{"compound": "Sc3MoRu2", "space_group": "P4/mmm, tetragonal", "method": "PET-OMAD-S (machine-learned potential)", "elastic stiffness c44 [GPa]": 45.70, "isotropic Poisson ratio (VRH)": 0.354, "longitudinal wave velocity of the polycrystalline aggregate [km/s]": 5.068, "polycrystalline transverse sound velocity [km/s]": 2.410, "elastic Debye temperature θD [K]": 316.9}
{"compound": "Li2Ag2SeTe", "space_group": "P-6m2, hexagonal", "method": "r²SCAN+D3(BJ)", "remark": "doubtful: the gap is so narrow that the bands may be crossed or inverted", "theoretical minimum direct band gap [eV]": 0.081}
{"compound": "CsPbBr3", "space_group": "R-3c, rhombohedral", "system": "-3% (0001) biaxial strain", "method": "GW (G0W0@r²SCAN)", "theoretical energy gap [eV]": 3.18}
{"compound": "IrAgIn2", "space_group": "Pmmm, orthorhombic", "system": "in the unit cell of IrRhIn2", "method": "r²SCAN", "density of states N(E) averaged over approximately EF ± 0.2 eV [states/eV per atom]": 0.307, "⟨vF⟩ [10⁵ m/s]": 7.792, "direction-averaged Drude plasma frequency [eV]": 6.000, "direction-averaged ρλ [10⁻¹⁶ Ω m²]": 12.94}
{"compound": "BeNaAgSiSe4", "space_group": "I-4, tetragonal", "system": "uniaxially strained by -1.6% along [110]", "method": "GGA-PBEsol", "lowest zone-center optical phonon frequency (negative if imaginary) [cm-1]": 35.20, "relative permittivity εr (electronic contribution, averaged over directions)": 6.922, "n_avg (long-wavelength limit, mean over directions)": 2.631}
{"compound": "MgHg2Te3", "space_group": "Cmc21, orthorhombic", "method": "HSE", "enthalpy of formation [eV atom⁻¹]": -0.52}
{"compound": "Pb5CdS5Se", "space_group": "P3m1, trigonal", "system": "uniaxially strained by +2% along [0001]", "method": "MACE-MPA-0 (machine-learned potential)", "V/N [Å³ per atom]": 26.8}
{"compound": "AlSc2Zr", "space_group": "P4/mmm, tetragonal", "method": "PET-MAD-S 1.6 (machine-learned potential)", "V/N [Å³ per atom]": 21.8}
{"compound": "Pb4SSe2Te", "space_group": "P4mm, tetragonal", "method": "GGA-PBEsol", "theoretical energy gap [eV]": 0.32}
{"compound": "ordered AgBr0.25Cl0.75", "space_group": "Amm2, orthorhombic", "method": "GGA-PBEsol", "average bond length from Br to its 4 closest atoms [Å]": 2.653}
{"compound": "InAl4P2As3", "space_group": "R3m, rhombohedral", "method": "r²SCAN+D3(BJ)-ATM", "theoretical energy gap [eV]": 1.08}
{"compound": "CaHfN2", "space_group": "I41/amd, tetragonal", "method": "HSE", "enthalpy of formation [eV atom⁻¹]": -1.59}
{"compound": "α-B", "space_group": "R-3m, rhombohedral", "system": "uniaxially strained by +1.5% along [11-20]", "experimental value": "unstrained B (R-3m): volume 7.32 Å³/atom (diffraction)", "method": "GGA-PBEsol", "V/N [Å³ per atom]": 7.2}
{"compound": "SiC", "space_group": "Imm2, orthorhombic", "system": "at p = 8 GPa", "experimental value": "SiC (α, P63mc) at ambient pressure: band gap 3.03 eV", "method": "DFT-LDA", "theoretical energy gap [eV]": 0.28}
{"compound": "NaLiSn2Br6", "space_group": "R3, rhombohedral", "method": "DFT-LDA", "remark": "doubtful: it includes the strain energy of another functional's geometry", "enthalpy of formation [eV atom⁻¹]": -1.30}
{"compound": "V6WO12", "space_group": "R-3, rhombohedral", "system": "in the unit cell of In6WO12", "method": "HSEsol", "largest atomic spin magnetic moment [μ_B]": 1.715}
{"compound": "ordered Ta0.5Nb0.5Pd", "space_group": "P4/mmm, tetragonal", "method": "HSE", "density of states N(E) averaged over approximately EF ± 0.4 eV [states/eV per atom]": 0.566, "frequency of the highest optical mode at Γ in the computed cell [cm-1]": 230.4, "enthalpy of mixing ΔH_mix from the P4/mmm end members NbPd and TaPd [meV/atom]": -5.762}
{"compound": "MgCdSSe", "space_group": "P4/mmm, tetragonal", "method": "DFT-LDA", "V/N [Å³ per atom]": 19.7}
{"compound": "LaRhAs", "space_group": "I41md, tetragonal", "system": "-0.75% (001) biaxial strain", "experimental value": "unstrained LaRhAs (I41md): volume 21.84 Å³/atom (diffraction)", "method": "r²SCAN", "V/N [Å³ per atom]": 21.9}
{"compound": "RbKZnO2", "space_group": "I4mm, tetragonal", "method": "HSE", "enthalpy of formation [eV atom⁻¹]": -1.26}
{"compound": "HgBe4Se4Te", "space_group": "Imm2, orthorhombic", "method": "HSE", "lowest zone-center optical phonon frequency (negative if imaginary) [cm-1]": 31.93}
{"compound": "zinc-blende CdS", "system": "shear strain of +4.5% between the [001] and [110] directions", "experimental value": "unstrained CdS (hawleyite, F-43m): refractive index 2.5 (at 589 nm); unstrained CdS (zincblende, F-43m): electronic permittivity 5.27", "method": "r²SCAN", "lowest zone-center optical phonon frequency (negative if imaginary) [cm-1]": 226.8, "relative permittivity εr (electronic contribution, averaged over directions)": 5.516, "n_avg (long-wavelength limit, mean over directions)": 2.349}
{"compound": "ordered ZnTe0.5Se0.5", "space_group": "Cm, monoclinic", "system": "+1.6% (001) biaxial strain", "experimental value": "unstrained ZnTe0.5Se0.5 (alloy, F-43m): band gap 2.3 eV", "method": "mBEEF", "theoretical minimum direct band gap [eV]": 1.604}
{"compound": "LiCuGa2Se4", "space_group": "I-4, tetragonal", "method": "r²SCAN", "lattice parameter a [Å]": 5.699, "unit-cell parameter c [Å]": 11.05, "crystal density [g/cm3]": 4.867, "average nearest-neighbour interatomic distance [Å]": 2.431, "shortest bond length from Ga to its first coordination sphere [Å]": 2.419, "maximum first-shell Ga–neighbour separation r_max [Å]": 2.428}
{"compound": "WPtAg", "space_group": "P4/nmm, tetragonal", "system": "+1.2% (001) biaxial strain", "method": "PET-OMat-S (machine-learned potential)", "remark": "without LO-TO splitting", "highest-frequency Γ mode without LO–TO splitting [cm-1]": 199}
{"compound": "In3Ga2Al2As7", "space_group": "I-4m2", "method": "r²SCAN", "electron effective mass m* [mₑ]": 0.06}
{"compound": "Rb2SrPb2Se4", "space_group": "C2/m", "method": "PET-MAD-S 1.6 (machine-learned potential)", "Voigt–Reuss–Hill shear modulus [GPa]": 8.84, "Young's modulus E in the Hill approximation [GPa]": 22.83, "frequency of the highest optical mode at Γ in the computed cell [cm-1]": 179.3, "isotropic Poisson ratio (VRH)": 0.291, "longitudinal wave velocity of the polycrystalline aggregate [km/s]": 2.403, "polycrystalline transverse sound velocity [km/s]": 1.304}
{"compound": "TiPt2S3Se3", "space_group": "Cm, monoclinic", "system": "-2.25% (001) biaxial strain", "method": "r²SCAN+D3(BJ)", "maximum first-shell S–neighbour separation r_max [Å]": 2.501, "εzz (z normal to the (001) plane) [%]": 2.447}
{"compound": "GaAl4SbAs4", "space_group": "Imm2, orthorhombic", "system": "at p = 6 GPa", "method": "GGA-PBEsol", "remark": "without LO-TO splitting", "highest-frequency Γ mode without LO–TO splitting [cm-1]": 394}
{"compound": "Mo3W2Al", "space_group": "P4/mmm", "method": "GGA-PBEsol", "lowest zone-center optical phonon frequency (negative if imaginary) [cm-1]": 83.41, "phonon contribution to the basal-plane electrical resistivity at 300 K [μΩ-cm]": 36.19, "c-axis electron-phonon resistivity at 300 K [μΩ-cm]": 79.00, "electron-phonon coupling strength λ": 0.771, "electron mean free path λ (300 K) [nm]": 2.931}
{"compound": "Hg2Te2Se3S", "space_group": "Cm, monoclinic", "system": "-1.5% (001) biaxial strain", "method": "PET-OMat-S+D3(BJ) (machine-learned potential)", "lowest zone-center optical phonon frequency (negative if imaginary) [cm-1]": 40.55}
{"compound": "Mg3STe2", "space_group": "P-3m1, trigonal", "method": "HSE", "lattice parameter a [Å]": 4.025, "unit-cell parameter c [Å]": 9.874, "crystal density [g/cm3]": 4.317, "average nearest-neighbour interatomic distance [Å]": 2.818, "shortest bond length from Te to its first coordination sphere [Å]": 2.910, "maximum first-shell Te–neighbour separation r_max [Å]": 2.915}